At the r2SCAN level, wolframite InNbO4 shows a lattice contribution to the thermal conductivity along a at 300 K (Boltzmann transport, r2SCAN functional) of 10.19 W/(m K), a component of the lattice thermal conductivity tensor along b at 300 K (DFT-r2SCAN, BTE) of 6.84 W/(m K), a r2SCAN BTE lattice thermal conductivity along c at 300 K of 12.29 W/(m K), a κ-weighted median phonon MFP (r2SCAN, BTE, 300 K) of 37.6 nm, an average LTC at 300 K excluding isotope scattering, from r2SCAN Boltzmann transport calculations of 9.78 W/(m K) and a Γ_4ph/Γ_total of heat-carrying phonons at 300 K (r2SCAN, BTE) of 4.1 %. At the r2SCAN level, Sc6IrO12 (R-3) (remark: without scattering by spins) shows a lattice contribution to the thermal conductivity along a at 300 K (Boltzmann transport, r2SCAN functional) of 5.92 W/(m K), a component of the lattice thermal conductivity tensor along b at 300 K (DFT-r2SCAN, BTE) of 5.92 W/(m K), a r2SCAN BTE lattice thermal conductivity along c at 300 K of 7.72 W/(m K), an average LTC at 300 K excluding isotope scattering, from r2SCAN Boltzmann transport calculations of 6.52 W/(m K) and a r2SCAN Boltzmann-transport lattice thermal conductivity κl along the best-conducting direction at 300 K of 7.72 W/(m K). According to r2SCAN, monoclinic Li2ZnSnS4 (No. 7) has a lattice contribution to the thermal conductivity along a at 300 K (Boltzmann transport, r2SCAN functional) of 8.81 W/(m K), a component of the lattice thermal conductivity tensor along b at 300 K (DFT-r2SCAN, BTE) of 7.70 W/(m K), a r2SCAN BTE lattice thermal conductivity along c at 300 K of 7.84 W/(m K), a κ-weighted median phonon MFP (r2SCAN, BTE, 300 K) of 115.7 nm, an average LTC at 300 K excluding isotope scattering, from r2SCAN Boltzmann transport calculations of 8.06 W/(m K) and a 4-phonon to total scattering rate ratio τ_4ph⁻¹/τ_tot⁻¹ for heat-carrying modes at 300 K (r2SCAN) of 10.9 %. According to r2SCAN, PdS (P42/mmc) (remark: without scattering by electrons) has a lattice contribution to the thermal conductivity along a at 300 K (Boltzmann transport, r2SCAN functional) of 45.13 W/(m K), a component of the lattice thermal conductivity tensor along b at 300 K (DFT-r2SCAN, BTE) of 45.13 W/(m K), a r2SCAN BTE lattice thermal conductivity along c at 300 K of 35.67 W/(m K), an average LTC at 300 K excluding isotope scattering, from r2SCAN Boltzmann transport calculations of 46.04 W/(m K) and a r2SCAN Boltzmann-transport lattice thermal conductivity κl along the best-conducting direction at 300 K of 45.13 W/(m K). According to r2SCAN+rVV10, DyCl3 (Cmcm) has a lattice contribution to the thermal conductivity along a at 300 K (Boltzmann transport, r2SCAN functional) of 5.32 W/(m K), a component of the lattice thermal conductivity tensor along b at 300 K (DFT-r2SCAN, BTE) of 0.93 W/(m K), a r2SCAN BTE lattice thermal conductivity along c at 300 K of 3.27 W/(m K), a κ-weighted median phonon MFP (r2SCAN, BTE, 300 K) of 24.9 nm, an average LTC at 300 K excluding isotope scattering, from r2SCAN Boltzmann transport calculations of 3.20 W/(m K) and a Γ_4ph/Γ_total of heat-carrying phonons at 300 K (r2SCAN, BTE) of 6.7 %. According to r2SCAN, rhombohedral Gd6WO12 (No. 148) (remark: without scattering by spins) has a lattice contribution to the thermal conductivity along a at 300 K (Boltzmann transport, r2SCAN functional) of 3.65 W/(m K), a component of the lattice thermal conductivity tensor along b at 300 K (DFT-r2SCAN, BTE) of 3.65 W/(m K), a r2SCAN BTE lattice thermal conductivity along c at 300 K of 4.69 W/(m K), an average LTC at 300 K excluding isotope scattering, from r2SCAN Boltzmann transport calculations of 4.01 W/(m K) and a r2SCAN Boltzmann-transport lattice thermal conductivity κl along the best-conducting direction at 300 K of 4.69 W/(m K). At the r2SCAN+rVV10 level, tetradymite-type Sb2Te2Se shows a lattice contribution to the thermal conductivity along a at 300 K (Boltzmann transport, r2SCAN functional) of 2.54 W/(m K), a component of the lattice thermal conductivity tensor along b at 300 K (DFT-r2SCAN, BTE) of 2.54 W/(m K), a r2SCAN BTE lattice thermal conductivity along c at 300 K of 0.68 W/(m K), a κ-weighted median phonon MFP (r2SCAN, BTE, 300 K) of 21.0 nm, an average LTC at 300 K excluding isotope scattering, from r2SCAN Boltzmann transport calculations of 1.93 W/(m K) and a Γ_4ph/Γ_total of heat-carrying phonons at 300 K (r2SCAN, BTE) of 9.0 %. At the r2SCAN+rVV10 level, tetragonal Cu2InGaTe4 (No. 82) shows a lattice contribution to the thermal conductivity along a at 300 K (Boltzmann transport, r2SCAN functional) of 8.75 W/(m K), a component of the lattice thermal conductivity tensor along b at 300 K (DFT-r2SCAN, BTE) of 8.75 W/(m K), a r2SCAN BTE lattice thermal conductivity along c at 300 K of 8.17 W/(m K), a κ-weighted median phonon MFP (r2SCAN, BTE, 300 K) of 158.7 nm, an average LTC at 300 K excluding isotope scattering, from r2SCAN Boltzmann transport calculations of 8.68 W/(m K) and a 4ph share of heat-carrying phonon scattering at T = 300 K in vdW-corrected r2SCAN of 15.7 %. At the r2SCAN+rVV10 level, wurtzite GaP (No. 186) shows a lattice contribution to the thermal conductivity along a at 300 K (Boltzmann transport, r2SCAN functional) of 115.27 W/(m K), a component of the lattice thermal conductivity tensor along b at 300 K (DFT-r2SCAN, BTE) of 115.27 W/(m K), a r2SCAN BTE lattice thermal conductivity along c at 300 K of 107.61 W/(m K), a κ-weighted median phonon MFP (r2SCAN, BTE, 300 K) of 1068.8 nm, an average LTC at 300 K excluding isotope scattering, from r2SCAN Boltzmann transport calculations of 124.64 W/(m K) and a Γ_4ph/Γ_total of heat-carrying phonons at 300 K (r2SCAN, BTE) of 20.4 %. In experiments on GaP (F-43m), the thermal conductivity is 77 W/(m K) (300 K, handbook value) and the thermal conductivity is 75.2 W/(m K) (300 K). At the r2SCAN level, BiO(PO4) (P212121) shows a lattice contribution to the thermal conductivity along a at 300 K (Boltzmann transport, r2SCAN functional) of 4.88 W/(m K), a component of the lattice thermal conductivity tensor along b at 300 K (DFT-r2SCAN, BTE) of 2.75 W/(m K), a r2SCAN BTE lattice thermal conductivity along c at 300 K of 3.46 W/(m K), a κ-weighted median phonon MFP (r2SCAN, BTE, 300 K) of 42.0 nm, an average LTC at 300 K excluding isotope scattering, from r2SCAN Boltzmann transport calculations of 3.71 W/(m K) and a Γ_4ph/Γ_total of heat-carrying phonons at 300 K (r2SCAN, BTE) of 10.8 %. According to r2SCAN, tetragonal Al2MoO6 (No. 136) has a lattice contribution to the thermal conductivity along a at 300 K (Boltzmann transport, r2SCAN functional) of 12.04 W/(m K), a component of the lattice thermal conductivity tensor along b at 300 K (DFT-r2SCAN, BTE) of 12.04 W/(m K), a r2SCAN BTE lattice thermal conductivity along c at 300 K of 9.79 W/(m K), a κ-weighted median phonon MFP (r2SCAN, BTE, 300 K) of 31.1 nm, an average LTC at 300 K excluding isotope scattering, from r2SCAN Boltzmann transport calculations of 11.50 W/(m K) and a Γ_4ph/Γ_total of heat-carrying phonons at 300 K (r2SCAN, BTE) of 4.5 %. According to r2SCAN+rVV10, rhombohedral TlSbO3 (No. 148) has a lattice contribution to the thermal conductivity along a at 300 K (Boltzmann transport, r2SCAN functional) of 4.73 W/(m K), a component of the lattice thermal conductivity tensor along b at 300 K (DFT-r2SCAN, BTE) of 4.73 W/(m K), a r2SCAN BTE lattice thermal conductivity along c at 300 K of 0.76 W/(m K), a κ-weighted median phonon MFP (r2SCAN, BTE, 300 K) of 8.6 nm, an average LTC at 300 K excluding isotope scattering, from r2SCAN Boltzmann transport calculations of 3.42 W/(m K) and a Γ_4ph/Γ_total of heat-carrying phonons at 300 K (r2SCAN, BTE) of 9.1 %. At the r2SCAN level, Zn2InPN4 (Pmn21) shows a lattice contribution to the thermal conductivity along a at 300 K (Boltzmann transport, r2SCAN functional) of 31.46 W/(m K), a component of the lattice thermal conductivity tensor along b at 300 K (DFT-r2SCAN, BTE) of 23.59 W/(m K), a r2SCAN BTE lattice thermal conductivity along c at 300 K of 31.29 W/(m K), a κ-weighted median phonon MFP (r2SCAN, BTE, 300 K) of 367.1 nm, an average LTC at 300 K excluding isotope scattering, from r2SCAN Boltzmann transport calculations of 29.55 W/(m K) and a Γ_4ph/Γ_total of heat-carrying phonons at 300 K (r2SCAN, BTE) of 3.8 %. At the r2SCAN level, β-GaO(OH) shows a lattice contribution to the thermal conductivity along a at 300 K (Boltzmann transport, r2SCAN functional) of 17.12 W/(m K), a component of the lattice thermal conductivity tensor along b at 300 K (DFT-r2SCAN, BTE) of 9.84 W/(m K), a r2SCAN BTE lattice thermal conductivity along c at 300 K of 10.44 W/(m K), a κ-weighted median phonon MFP (r2SCAN, BTE, 300 K) of 31.9 nm, an average LTC at 300 K excluding isotope scattering, from r2SCAN Boltzmann transport calculations of 12.58 W/(m K) and a Γ_4ph/Γ_total of heat-carrying phonons at 300 K (r2SCAN, BTE) of 4.5 %. According to r2SCAN, monoclinic HfMoSb4 (No. 8) (remark: without scattering by electrons) has a lattice contribution to the thermal conductivity along a at 300 K (Boltzmann transport, r2SCAN functional) of 7.59 W/(m K), a component of the lattice thermal conductivity tensor along b at 300 K (DFT-r2SCAN, BTE) of 7.04 W/(m K), a r2SCAN BTE lattice thermal conductivity along c at 300 K of 7.88 W/(m K), an average LTC at 300 K excluding isotope scattering, from r2SCAN Boltzmann transport calculations of 7.57 W/(m K) and a r2SCAN Boltzmann-transport lattice thermal conductivity κl along the best-conducting direction at 300 K of 7.88 W/(m K). According to r2SCAN, orthorhombic Sc2SO6 (No. 19) has a lattice contribution to the thermal conductivity along a at 300 K (Boltzmann transport, r2SCAN functional) of 5.51 W/(m K), a component of the lattice thermal conductivity tensor along b at 300 K (DFT-r2SCAN, BTE) of 4.95 W/(m K), a r2SCAN BTE lattice thermal conductivity along c at 300 K of 5.38 W/(m K), a κ-weighted median phonon MFP (r2SCAN, BTE, 300 K) of 30.0 nm, an average LTC at 300 K excluding isotope scattering, from r2SCAN Boltzmann transport calculations of 5.29 W/(m K) and a Γ_4ph/Γ_total of heat-carrying phonons at 300 K (r2SCAN, BTE) of 3.1 %. According to r2SCAN, tetragonal Cs2CdSnTe4 (No. 121) has a lattice contribution to the thermal conductivity along a at 300 K (Boltzmann transport, r2SCAN functional) of 0.50 W/(m K), a component of the lattice thermal conductivity tensor along b at 300 K (DFT-r2SCAN, BTE) of 0.50 W/(m K), a r2SCAN BTE lattice thermal conductivity along c at 300 K of 1.24 W/(m K), a κ-weighted median phonon MFP (r2SCAN, BTE, 300 K) of 11.3 nm, an average LTC at 300 K excluding isotope scattering, from r2SCAN Boltzmann transport calculations of 0.75 W/(m K) and a Γ_4ph/Γ_total of heat-carrying phonons at 300 K (r2SCAN, BTE) of 11.6 %. According to r2SCAN, LaMnSbO6 (P312) (remark: without scattering by spins) has a lattice contribution to the thermal conductivity along a at 300 K (Boltzmann transport, r2SCAN functional) of 8.70 W/(m K), a component of the lattice thermal conductivity tensor along b at 300 K (DFT-r2SCAN, BTE) of 8.70 W/(m K), a r2SCAN BTE lattice thermal conductivity along c at 300 K of 6.99 W/(m K), an average LTC at 300 K excluding isotope scattering, from r2SCAN Boltzmann transport calculations of 8.14 W/(m K) and a r2SCAN Boltzmann-transport lattice thermal conductivity κl along the best-conducting direction at 300 K of 8.70 W/(m K). At the r2SCAN+rVV10 level, tetragonal LaZnPO (No. 129) shows a lattice contribution to the thermal conductivity along a at 300 K (Boltzmann transport, r2SCAN functional) of 11.01 W/(m K), a component of the lattice thermal conductivity tensor along b at 300 K (DFT-r2SCAN, BTE) of 11.01 W/(m K), a r2SCAN BTE lattice thermal conductivity along c at 300 K of 4.33 W/(m K), a κ-weighted median phonon MFP (r2SCAN, BTE, 300 K) of 33.8 nm, an average LTC at 300 K excluding isotope scattering, from r2SCAN Boltzmann transport calculations of 8.92 W/(m K) and a Γ_4ph/Γ_total of heat-carrying phonons at 300 K (r2SCAN, BTE) of 6.6 %. At the r2SCAN level, monoclinic Rb3AlO3 (No. 12) shows a lattice contribution to the thermal conductivity along a at 300 K (Boltzmann transport, r2SCAN functional) of 1.20 W/(m K), a component of the lattice thermal conductivity tensor along b at 300 K (DFT-r2SCAN, BTE) of 0.82 W/(m K), a r2SCAN BTE lattice thermal conductivity along c at 300 K of 0.98 W/(m K), a κ-weighted median phonon MFP (r2SCAN, BTE, 300 K) of 4.6 nm, an average LTC at 300 K excluding isotope scattering, from r2SCAN Boltzmann transport calculations of 1.04 W/(m K) and a Γ_4ph/Γ_total of heat-carrying phonons at 300 K (r2SCAN, BTE) of 18.0 %. According to r2SCAN, ZnGaPS (R3m) has a lattice contribution to the thermal conductivity along a at 300 K (Boltzmann transport, r2SCAN functional) of 30.35 W/(m K), a component of the lattice thermal conductivity tensor along b at 300 K (DFT-r2SCAN, BTE) of 30.35 W/(m K), a r2SCAN BTE lattice thermal conductivity along c at 300 K of 33.02 W/(m K), a κ-weighted median phonon MFP (r2SCAN, BTE, 300 K) of 415.2 nm, an average LTC at 300 K excluding isotope scattering, from r2SCAN Boltzmann transport calculations of 32.67 W/(m K) and a Γ_4ph/Γ_total of heat-carrying phonons at 300 K (r2SCAN, BTE) of 10.0 %. At the r2SCAN level, β-Li5AlO4 shows a lattice contribution to the thermal conductivity along a at 300 K (Boltzmann transport, r2SCAN functional) of 10.37 W/(m K), a component of the lattice thermal conductivity tensor along b at 300 K (DFT-r2SCAN, BTE) of 7.69 W/(m K), a r2SCAN BTE lattice thermal conductivity along c at 300 K of 9.12 W/(m K), a κ-weighted median phonon MFP (r2SCAN, BTE, 300 K) of 25.3 nm, an average LTC at 300 K excluding isotope scattering, from r2SCAN Boltzmann transport calculations of 9.14 W/(m K) and a Γ_4ph/Γ_total of heat-carrying phonons at 300 K (r2SCAN, BTE) of 5.5 %. At the r2SCAN+rVV10 level, tetragonal In2SnTe (No. 122) shows a lattice contribution to the thermal conductivity along a at 300 K (Boltzmann transport, r2SCAN functional) of 4.12 W/(m K), a component of the lattice thermal conductivity tensor along b at 300 K (DFT-r2SCAN, BTE) of 4.12 W/(m K), a r2SCAN BTE lattice thermal conductivity along c at 300 K of 3.66 W/(m K), a κ-weighted median phonon MFP (r2SCAN, BTE, 300 K) of 100.8 nm, an average LTC at 300 K excluding isotope scattering, from r2SCAN Boltzmann transport calculations of 3.99 W/(m K) and a Γ_4ph/Γ_total of heat-carrying phonons at 300 K (r2SCAN, BTE) of 22.0 %. According to r2SCAN+rVV10, BaGa2SiSe6 (P1) has a lattice contribution to the thermal conductivity along a at 300 K (Boltzmann transport, r2SCAN functional) of 0.86 W/(m K), a component of the lattice thermal conductivity tensor along b at 300 K (DFT-r2SCAN, BTE) of 0.95 W/(m K), a r2SCAN BTE lattice thermal conductivity along c at 300 K of 0.86 W/(m K), a κ-weighted median phonon MFP (r2SCAN, BTE, 300 K) of 17.0 nm, an average LTC at 300 K excluding isotope scattering, from r2SCAN Boltzmann transport calculations of 0.93 W/(m K) and a Γ_4ph/Γ_total of heat-carrying phonons at 300 K (r2SCAN, BTE) of 11.6 %. According to r2SCAN, TmCrB4 (Pbam) (remark: without scattering by electrons or spins; metallic, and in good metals electrons carry most of the heat; the lattice part leaves out scattering by electrons, so may be too high) has a lattice contribution to the thermal conductivity along a at 300 K (Boltzmann transport, r2SCAN functional) of 45.30 W/(m K), a component of the lattice thermal conductivity tensor along b at 300 K (DFT-r2SCAN, BTE) of 42.40 W/(m K), a r2SCAN BTE lattice thermal conductivity along c at 300 K of 54.86 W/(m K), an average LTC at 300 K excluding isotope scattering, from r2SCAN Boltzmann transport calculations of 49.21 W/(m K) and a r2SCAN Boltzmann-transport lattice thermal conductivity κl along the best-conducting direction at 300 K of 54.86 W/(m K). At the r2SCAN level, monoclinic Na2ZnPtO4 (No. 10) shows a lattice contribution to the thermal conductivity along a at 300 K (Boltzmann transport, r2SCAN functional) of 6.52 W/(m K), a component of the lattice thermal conductivity tensor along b at 300 K (DFT-r2SCAN, BTE) of 15.24 W/(m K), a r2SCAN BTE lattice thermal conductivity along c at 300 K of 4.74 W/(m K), a κ-weighted median phonon MFP (r2SCAN, BTE, 300 K) of 21.5 nm, an average LTC at 300 K excluding isotope scattering, from r2SCAN Boltzmann transport calculations of 8.87 W/(m K) and a Γ_4ph/Γ_total of heat-carrying phonons at 300 K (r2SCAN, BTE) of 10.0 %. According to r2SCAN, tetragonal BaSnP (No. 129) (remark: without scattering by electrons; metallic, and in good metals electrons carry most of the heat; the lattice part leaves out scattering by electrons, so may be too high) has a lattice contribution to the thermal conductivity along a at 300 K (Boltzmann transport, r2SCAN functional) of 0.84 W/(m K), a component of the lattice thermal conductivity tensor along b at 300 K (DFT-r2SCAN, BTE) of 0.84 W/(m K), a r2SCAN BTE lattice thermal conductivity along c at 300 K of 1.05 W/(m K), an average LTC at 300 K excluding isotope scattering, from r2SCAN Boltzmann transport calculations of 0.92 W/(m K) and a r2SCAN Boltzmann-transport lattice thermal conductivity κl along the best-conducting direction at 300 K of 1.05 W/(m K). At the r2SCAN+rVV10 level, rhombohedral TlYTe2 (No. 166) shows a lattice contribution to the thermal conductivity along a at 300 K (Boltzmann transport, r2SCAN functional) of 1.42 W/(m K), a component of the lattice thermal conductivity tensor along b at 300 K (DFT-r2SCAN, BTE) of 1.42 W/(m K), a r2SCAN BTE lattice thermal conductivity along c at 300 K of 1.26 W/(m K), a κ-weighted median phonon MFP (r2SCAN, BTE, 300 K) of 15.2 nm, an average LTC at 300 K excluding isotope scattering, from r2SCAN Boltzmann transport calculations of 1.37 W/(m K) and a Γ_4ph/Γ_total of heat-carrying phonons at 300 K (r2SCAN, BTE) of 16.9 %. According to r2SCAN+D4, orthorhombic GeS (No. 63) has a lattice contribution to the thermal conductivity along a at 300 K (Boltzmann transport, r2SCAN functional) of 14.70 W/(m K), a component of the lattice thermal conductivity tensor along b at 300 K (DFT-r2SCAN, BTE) of 1.09 W/(m K), a r2SCAN BTE lattice thermal conductivity along c at 300 K of 9.81 W/(m K), a Γ_4ph/Γ_total of heat-carrying phonons at 300 K (r2SCAN, BTE) of 35.0 %, a κ-weighted median phonon MFP (r2SCAN, BTE, 300 K) of 30.1 nm and an average LTC at 300 K excluding isotope scattering, from r2SCAN Boltzmann transport calculations of 8.89 W/(m K). Experiment gives GeS (Pnma) a thermal conductivity of 2 W/(m K) (single crystal, 298 K, approximate). According to r2SCAN, rhombohedral TbBiO3 (No. 161) has a lattice contribution to the thermal conductivity along a at 300 K (Boltzmann transport, r2SCAN functional) of 3.50 W/(m K), a component of the lattice thermal conductivity tensor along b at 300 K (DFT-r2SCAN, BTE) of 3.50 W/(m K), a r2SCAN BTE lattice thermal conductivity along c at 300 K of 3.20 W/(m K), a κ-weighted median phonon MFP (r2SCAN, BTE, 300 K) of 28.2 nm, an average LTC at 300 K excluding isotope scattering, from r2SCAN Boltzmann transport calculations of 3.40 W/(m K) and a Γ_4ph/Γ_total of heat-carrying phonons at 300 K (r2SCAN, BTE) of 11.3 %. According to r2SCAN+rVV10, chalcopyrite CuGaS2 has a lattice contribution to the thermal conductivity along a at 300 K (Boltzmann transport, r2SCAN functional) of 12.04 W/(m K), a component of the lattice thermal conductivity tensor along b at 300 K (DFT-r2SCAN, BTE) of 12.04 W/(m K), a r2SCAN BTE lattice thermal conductivity along c at 300 K of 13.53 W/(m K), a κ-weighted median phonon MFP (r2SCAN, BTE, 300 K) of 230.8 nm, an average LTC at 300 K excluding isotope scattering, from r2SCAN Boltzmann transport calculations of 12.63 W/(m K) and a Γ_4ph/Γ_total of heat-carrying phonons at 300 K (r2SCAN, BTE) of 14.3 %. As measured, it has a thermal conductivity of 9.3 W/(m K) (295 K). At the r2SCAN+rVV10 level, monoclinic Zn2Sn2Sb3P (No. 5) shows a lattice contribution to the thermal conductivity along a at 300 K (Boltzmann transport, r2SCAN functional) of 10.23 W/(m K), a component of the lattice thermal conductivity tensor along b at 300 K (DFT-r2SCAN, BTE) of 10.94 W/(m K), a r2SCAN BTE lattice thermal conductivity along c at 300 K of 10.42 W/(m K), a κ-weighted median phonon MFP (r2SCAN, BTE, 300 K) of 183.2 nm, an average LTC at 300 K excluding isotope scattering, from r2SCAN Boltzmann transport calculations of 10.85 W/(m K) and a Γ_4ph/Γ_total of heat-carrying phonons at 300 K (r2SCAN, BTE) of 12.0 %.